DFT results

Calculations on PrHf2F11 (Ibam) with r²SCAN (remark: without LO-TO splitting) yield a highest phonon wavenumber at q = 0 (without LO–TO splitting) of 663 cm-1. With r2SCANh, we obtain for Ca2GeHg2O12Ti3 (#14) (remark: without LO-TO splitting) a highest phonon wavenumber at q = 0 (without LO–TO splitting) of 818 cm-1. Calculations on O29Sc6Si10 (#5) with r²SCAN (remark: without LO-TO splitting) yield a highest phonon wavenumber at q = 0 (without LO–TO splitting) of 1200 cm-1. With r2SCANh, we obtain for CaS4Sn3 (#146) (remark: without LO-TO splitting) a highest phonon wavenumber at q = 0 (without LO–TO splitting) of 233 cm-1. Calculations on AsBO3 (#161) with r²SCAN (remark: without LO-TO splitting) yield a highest phonon wavenumber at q = 0 (without LO–TO splitting) of 1224 cm-1. Calculations on In5SnIrSi2O8S (I4) with r2SCANh (remark: without LO-TO splitting) yield a highest phonon wavenumber at q = 0 (without LO–TO splitting) of 893 cm-1. Calculations on calciborite (CaB2O4) (Pccn) with r²SCAN (remark: without LO-TO splitting) yield a highest phonon wavenumber at q = 0 (without LO–TO splitting) of 1458 cm-1. With r2SCAN+U, we obtain for B6Fe4O13 (#8) (remark: without LO-TO splitting) a highest phonon wavenumber at q = 0 (without LO–TO splitting) of 1433 cm-1. With r²SCAN, we obtain for BFO4S (#143) (remark: without LO-TO splitting) a highest phonon wavenumber at q = 0 (without LO–TO splitting) of 1417 cm-1. Calculations on BiNa2SbSe4 (#5) with r²SCAN (remark: without LO-TO splitting) yield a highest phonon wavenumber at q = 0 (without LO–TO splitting) of 192 cm-1. With HSE06, we obtain for GeIn4Na16Te12 (#197) (remark: without LO-TO splitting) a highest phonon wavenumber at q = 0 (without LO–TO splitting) of 232 cm-1. Calculations on AuP3Si2 (#36) with HSEsol (remark: without LO-TO splitting) yield a highest phonon wavenumber at q = 0 (without LO–TO splitting) of 545 cm-1. Calculations on Rb3ReO5 (P-1) with r2SCAN0 (remark: without LO-TO splitting) yield a highest phonon wavenumber at q = 0 (without LO–TO splitting) of 928 cm-1. Calculations on O4SeZr (#62) with r2SCAN+D4 (remark: without LO-TO splitting) yield a highest phonon wavenumber at q = 0 (without LO–TO splitting) of 963 cm-1. With PBE0, we obtain for O8Ti3Zn2 (#2) (remark: without LO-TO splitting) a highest phonon wavenumber at q = 0 (without LO–TO splitting) of 787 cm-1. With HSE06, we obtain for O10Po2Ti3 (#115) (remark: without LO-TO splitting) a highest phonon wavenumber at q = 0 (without LO–TO splitting) of 709 cm-1. Calculations on CsF2NbO2 (#38) with r²SCAN (remark: without LO-TO splitting) yield a highest phonon wavenumber at q = 0 (without LO–TO splitting) of 652 cm-1. Calculations on BaNb2O6 (#160) with r²SCAN (remark: without LO-TO splitting) yield a highest phonon wavenumber at q = 0 (without LO–TO splitting) of 902 cm-1. Calculations on LiMgNaO4 (#74) with r2SCANh (remark: without LO-TO splitting) yield a highest phonon wavenumber at q = 0 (without LO–TO splitting) of 896 cm-1. Calculations on GeO6Sr2Zr (#225) with PBE0 (remark: without LO-TO splitting) yield a highest phonon wavenumber at q = 0 (without LO–TO splitting) of 852 cm-1. In experiments on O3Sc2 (Ia-3), the highest zone-centre phonon is 669 cm⁻¹ (powder, Raman). Calculations on A-type O3Sc2 with r²SCAN (remark: without LO-TO splitting) yield a highest phonon wavenumber at q = 0 (without LO–TO splitting) of 561 cm-1. Calculations on NaAl(CN2)2 (Pbcn) with B3LYP (remark: without LO-TO splitting) yield a highest phonon wavenumber at q = 0 (without LO–TO splitting) of 2301 cm-1. With PBE0, we obtain for LaZrSbO6 (P312) (remark: without LO-TO splitting) a highest phonon wavenumber at q = 0 (without LO–TO splitting) of 675 cm-1. With r²SCAN, we obtain for K3S6ScY2 (#12) (remark: without LO-TO splitting) a highest phonon wavenumber at q = 0 (without LO–TO splitting) of 292 cm-1.